* monoclinic N1 V1 W1 in C2/m: PBEsol softest optical mode frequency at q = 0 (negative if unstable) 108.9 1/cm, λ 0.524, mean free path le of conduction electrons at 300 K 3.261 nm
* monoclinic Ge2 S2 Se1 Te1 in Cm: r²SCAN+D3(BJ) ω_max(Γ) of the simulation cell 411.2 1/cm, excess enthalpy over a mechanical mixture of Cm Ge2S3Se and Cm Ge2Te3Se 17.87 meV atom⁻¹
* rhombohedral C1 Ge3 in R3m, under uniaxial strain of -2.25% in the [11-20] direction: HSE06 density of states N(E) averaged over approximately EF ± 0.2 eV 0.085 states/eV per atom
* orthorhombic C3 Ge2 Zr1 in Imm2: PBEsol softest optical mode frequency at q = 0 (negative if unstable) 125.4 1/cm
* tetragonal In1 Ti2 W1 in P4/mmm, under uniaxial strain of +2% in the [110] direction: r2SCAN lattice constant a 3.320 angstrom, lattice parameter c 6.368 angstrom, density 9.335 g/cm³, ⟨dNN⟩ 2.767 angstrom, smallest first-neighbour distance of indium 2.917 angstrom, d_max from In to its first coordination shell 3.320 angstrom
* ThOHBr in R-3m, on the lattice of ThOHCl: rVV10 softest optical mode frequency at q = 0 (negative if unstable) 67.20 1/cm
* tetragonal La1 Ni1 P1 in I4_1md, using the LaNiAs cell parameters: r2SCAN density of states N(E) averaged over approximately EF ± 0.2 eV 0.450 states/eV per atom
* rhombohedral Hf1 S6 Sn2 in R-3, 0.5 GPa: HSE06+D3(BJ) softest optical mode frequency at q = 0 (negative if unstable) 38.11 1/cm
* tetragonal Al1 Ni7 in I4/mmm, (100) biaxial strain, ε∥ = +1.5%, ε⊥ = 0: PBEsol calculated band-gap energy 0.00 eV
* orthorhombic Ge1 Sc3 Se2 in Immm, uniaxial [100] strain of +3%, laterally clamped: LDA density of states N(E) averaged over approximately EF ± 0.2 eV 0.374 states/eV per atom, strain energy 8.581 meV atom⁻¹, σ_uniaxial (tensile > 0) 4.542 GPa
* rhombohedral B2 K1 Nb1 O6 in R-3: r2SCAN ΔEf -2.68 eV atom⁻¹
* monoclinic Bi4 Cl1 I3 Se4 in Cm: r²SCAN+D3(BJ) directionally averaged hole effective mass (harmonic mean) 1.134 m0, ω_max(Γ) of the simulation cell 188.5 1/cm, excess enthalpy over a mechanical mixture of P63mc BiSeI and P63mc BiSeCl 4.557 meV atom⁻¹
* orthorhombic Al1 Se4 W1 in Cmmm: r2SCAN density 6.488 g/cm³, ⟨dNN⟩ 2.481 angstrom, lattice constant a 8.353 angstrom, b lattice parameter 8.929 angstrom, lattice parameter c 3.615 angstrom, mean interatomic distance between selenium and its 3 nearest neighbouring atoms 2.528 angstrom
* Ta4NiIr7 in C2/m, +1% biaxial strain in the (001) plane: PET-OMat-S (machine-learned potential) (remark: without LO-TO splitting) highest Γ-point phonon frequency 189 1/cm
* rhombohedral Si1 Sn1 in R-3m, uniaxial [0001] strain of +1%, laterally clamped: PBEsol density of states N(E) averaged over approximately EF ± 0.2 eV 0.263 states/eV per atom, average vF 4.856 10⁵ m/s, strain energy 0.823 meV atom⁻¹, σ_uniaxial (tensile > 0) 1.137 GPa
* trigonal As1 In3 N1 Sb1 in P3m1, under uniaxial strain of +1% in the [1-100] direction: MS2 calculated band-gap energy 0.00 eV
* delafossite AgAlO2 in R-3m, strained +4.5% in shear between [0001] and [11-20]: SG4 softest optical mode frequency at q = 0 (negative if unstable) 94.95 1/cm, average ε∞ 5.976, orientationally averaged refractive index in the long-wavelength limit 2.445
* cubic Ta1 V3 in Fm-3m: PBEsol softest optical mode frequency at q = 0 (negative if unstable) 177.3 1/cm, λ 1.467, mean free path le of conduction electrons at 300 K 1.567 nm
* cubic Cu4 Ni1 Ta1 in F-43m, using the TaPtCu4 cell parameters: HISS softest optical mode frequency at q = 0 (negative if unstable) 75.07 1/cm
* rhombohedral Al1 Bi2 O6 Sc1 in R3, +0.75% biaxial strain parallel to (0001): LDA volume 12.0 Å³ per atom
* trigonal H1 N1 Sr2 in P-3m1: vdW-DF2 (remark: without LO-TO splitting) highest Γ-point phonon frequency 696 1/cm
* monoclinic N2 Na2 Si1 in C2/m: PET-OMat-S (machine-learned potential) softest optical mode frequency at q = 0 (negative if unstable) 115.5 1/cm
* gamma-Mg2GeO4, uniaxial [001] strain of +3.6%, laterally clamped: r2SCAN ⟨dNN⟩ 1.877 angstrom, smallest first-neighbour distance of magnesium 2.069 angstrom, d_max from Mg to its first coordination shell 2.129 angstrom
* BaAlBSnO6 in R3: LDA (remark: doubtful: it includes the strain energy of another functional's geometry) ΔEf -2.71 eV atom⁻¹
* In3Al2As2Sb3 in Imm2: r²SCAN+D3(BJ) ΔEf -0.27 eV atom⁻¹
* monoclinic Al3 Ga1 N3 P1 in Cm: r2SCAN volume 12.8 Å³ per atom
* orthorhombic Co3 Fe3 Si3 Ta2 Ti1 in Imm2: TM magnetization M 0.42 μB/atom
* tetragonal Ag5 Mg1 Sr1 in I-4m2, uniaxial [001] strain of +1.5%, laterally clamped: PBEsol (remark: without LO-TO splitting) highest Γ-point phonon frequency 255 1/cm
* SnP3 in R-3m: PBEsol bulk modulus B 51 GPa
* tetragonal Ag1 Cd1 Cu1 Se4 Si1 in I-4: SevenNet-0 (machine-learned potential) bulk modulus B 53 GPa
* wurtzite ZnS in P6_3mc, under uniaxial strain of +2.25% in the [1-100] direction: PBEsol (remark: without LO-TO splitting) highest Γ-point phonon frequency 335 1/cm; vs measured: unstrained ZnS (F-43m): highest zone-centre phonon 277.5 cm⁻¹ (16 K, Raman scattering)
* BeTe in P-3m1: r²SCAN+rVV10 volume 23.7 Å³ per atom